Simulation summary

crystal; symmetry; method; cell volume per atom [Å³ per atom]; measured
Li2HgSiS2Se2; Fmm2; LDA; 21.2; -
RhAuS2; R-3m; HSE06; 18.9; -
C2CuN2S2; P2_1/c; r2SCAN+D3(BJ); 17.4; C2CuN2S2 (P-1): volume = 17.25 Å³/atom (300 K, diffraction)
SnHf3O8; P-43m; PBEsol; 11.0; -